First-principles data

| Crystal | Symmetry | System | Method | Remark | Result | lab value |
|---|---|---|---|---|---|---|
| Cd1 Na2 S4 Sn1 | C2, #5 | - | HSEsol | - | computed band gap 3.0 eV | - |
| O3-lithium cobalt oxide | - | - | HSE06+D3, Reuss's bound, as under hydrostatic pressure | - | bulk modulus 174 GPa | bulk modulus 149.2 GPa |
| Cs2 Cu1 Nb1 Se4 | Fddd, #70 | - | vdW-DF3-opt2 | - | lattice constant a 5.779 Å; lattice constant b 14.386 Å; lattice constant c 25.109 Å | a = 5.804, b = 14.486, c = 25.418 Å (293 K, X-ray diffraction, on the paper's own axes) |
| Mg3(BO3)2 | Pnnm | - | r2SCAN0 | - | lattice constant a 4.472 Å; lattice constant b 5.355 Å; lattice constant c 8.361 Å | a = 4.497, b = 5.398, c = 8.416 Å (diffraction, on the paper's own axes) |
| Rh$_{2}$O$_{3}$ (rhodium(III) oxide) | R$\bar{3}$c, #167 | geometry optimized with r2SCAN | evGW0 | - | computed band gap 1.8 eV | band gap 1.4 eV (I) |
| Tl-2212 (Tl-2212) | - | - | DFT (PBE) | - | longitudinal speed of sound 4.37 km/s; transverse speed of sound 2.43 km/s; Debye temperature 323 K | Debye temperature 254 K |
| Ba2 Cu3 Na1 S5 | C2/m, #12 | - | optB86b-vdW | - | lattice constant a 16.424 Å; lattice constant b 5.518 Å; lattice constant c 10.306 Å; cell angle β 98.47 degrees | - |
| Au3 Ba4 Ge20 | Pm$\bar{3}$n, #223 | - | r2SCAN0 | - | lattice constant a 10.779 Å | a = 10.797 Å (clathrate type I, 298 K) |
| scheelite-type calcium tungstate | - | - | PET-OMat, harmonic, on a structure that the potential relaxed and DFT didn't | without LO-TO splitting | highest zone-center phonon 854 cm-1 | highest zone-centre phonon 912 cm⁻¹ (scheelite, quoted from earlier observation) |
| Eu1 Ge1 K1 S4 | P2$_{1}$, #4 | - | r2SCAN+rVV10 | - | formation energy -1.3 eV/atom | - |
| alpha-boron suboxide | - | - | MS2 | - | formation energy -0.7 eV/atom | - |
| ReB$_{4}$ (rhenium tetraboride) | P6$_{3}$/mmc, #194 | - | vdW-DF3-opt2, Reuss's bound, as under hydrostatic pressure | - | bulk modulus 306 GPa | - |